At the DFT-r2SCAN level, trigonal ordered Zn₀.₂Hg₀.₈S [P3m1] shows a volume of 24.8 Å³/atom. At the DFT-HSE06 level, monoclinic Ca₂Pb₄S₃Se₃ [P2/m] shows a volume of 27.1 Å³/atom. In the lab, C10H15N3O8 (P1) shows a volume of 8.78 Å³/atom (291 K, diffraction). At the r²SCAN+D3(BJ) level, C10H15N3O8 [P1] shows a volume of 8.4 Å³/atom. At the MACE-MPA-0 (machine-learned potential) level, hexagonal InNi₃Sn₂ [P6/mmm] shows a volume of 17.5 Å³/atom. At the DFT-r2SCAN level, orthorhombic Cd₂Ni₃Pt₃ [Pmmm] (NM calculation) shows a volume of 14.5 Å³/atom. In the lab, unstrained WAlO4 (C2/m) shows a volume of 9.78 Å³/atom (diffraction). At the DFT-r2SCAN level, WAlO4 [Cmmm] (-0.75% biaxial strain in the (001) plane) shows a volume of 9.8 Å³/atom. According to DFT-r2SCAN, ZnTlGaSe2Te2 [C2] has a volume of 29.8 Å³/atom. According to MS-PBEl, Cd3SbCl3 [Pm] has a volume of 36.1 Å³/atom. According to DFT-r2SCAN, tetragonal Cd₂GeN₄Si [I4̄2m] has a volume of 12.4 Å³/atom. At the DFT-r2SCAN level, tetragonal Bi₂OPb₄ [I4/mmm] shows a volume of 29.5 Å³/atom. According to r²SCAN+D4, LiSb3O4Br2 [Amm2] has a volume of 17.3 Å³/atom. At the DFT-PBEsol level, NaSbV4O12 [P-1] (+2% biaxial strain in the (001) plane) shows a volume of 14.6 Å³/atom.